First-principles data

With DFT-PBEsol, we obtain for ordered Hf0.25Zr0.5Ti0.25O2 (space group P-42m) (remark: without LO-TO splitting) a highest-frequency Γ mode without LO–TO splitting of 727 cm⁻¹.
With DFT-PBEsol, we obtain for Al3AsSb2 (space group P3m1) (-0.8% biaxial strain in the (0001) plane) (remark: without LO-TO splitting) a highest-frequency Γ mode without LO–TO splitting of 357 cm⁻¹.
Calculations on ScNbCo4 (space group F-43m) with DFT-PBEsol (remark: without LO-TO splitting) yield a highest-frequency Γ mode without LO–TO splitting of 352 cm⁻¹.
Calculations on ordered SnS0.75Se0.75Te0.5 (space group P3m1) with rVV10 (remark: without LO-TO splitting) yield a highest-frequency Γ mode without LO–TO splitting of 277 cm⁻¹.
With DFT-PBEsol, we obtain for ordered Cs0.25Rb0.75HSe (space group P1) (ε_[100] = -1%, uniaxial) (remark: without LO-TO splitting) a highest-frequency Γ mode without LO–TO splitting of 2281 cm⁻¹.
With r2SCAN+D3(BJ), we obtain for anatase TiO2 (space group I41/amd) (remark: without LO-TO splitting) a highest-frequency Γ mode without LO–TO splitting of 637 cm⁻¹. Measurements on it find a highest zone-centre phonon of 639 cm⁻¹ (anatase, powder, Raman).
Calculations on ordered ZnS0.5Te0.5 (space group P3m1) (biaxial ε∥ = +1.2%, (11-20) plane) with DFT-PBEsol (remark: without LO-TO splitting) yield a highest-frequency Γ mode without LO–TO splitting of 316 cm⁻¹.
Calculations on CaSnCl4 (space group C2/m) (in the unit cell of CaSnBr4) with r2SCAN+rVV10 (remark: without LO-TO splitting) yield a highest-frequency Γ mode without LO–TO splitting of 230 cm⁻¹.
Calculations on rutile SnO2 (external pressure of 4.5 GPa) with MACE-MPA-0 (machine-learned potential) (remark: without LO-TO splitting) yield a highest-frequency Γ mode without LO–TO splitting of 737 cm⁻¹. Experiment gives SnO2 (rutile, P42/mnm) at ambient pressure a highest zone-centre phonon of 776 cm⁻¹ (B2g Raman).
With DFT-PBEsol, we obtain for NiAs-type IrSn (space group P63/mmc) (remark: without LO-TO splitting) a highest-frequency Γ mode without LO–TO splitting of 176 cm⁻¹.
Calculations on TaTe4 (space group P4/mcc) (+1.6% uniaxial strain along [001], other dimensions held) with PET-OMAD-S (machine-learned potential) (remark: without LO-TO splitting) yield a highest-frequency Γ mode without LO–TO splitting of 180 cm⁻¹.
Calculations on Ca2VAsO7 (space group Cm) (ε_[100] = -0.5%, uniaxial) with DFT-PBEsol (remark: without LO-TO splitting) yield a highest-frequency Γ mode without LO–TO splitting of 917 cm⁻¹.
Calculations on BaMgZnGa2 (space group I-4m2) (-1% uniaxial strain along [110]) with DFT-HSE06 (remark: without LO-TO splitting) yield a highest-frequency Γ mode without LO–TO splitting of 227 cm⁻¹.
With DFT-r2SCAN, we obtain for MnFe (space group Cmmm) (remark: doubtful; without LO-TO splitting) a highest-frequency Γ mode without LO–TO splitting of 276 cm⁻¹.
With DFT-PBEsol, we obtain for NaGaSn (space group P63/mmc) (remark: without LO-TO splitting) a highest-frequency Γ mode without LO–TO splitting of 235 cm⁻¹.
With DFT-r2SCAN, we obtain for ordered GaP0.25As0.5Sb0.25 (space group R3m) (remark: without LO-TO splitting) a highest-frequency Γ mode without LO–TO splitting of 360 cm⁻¹.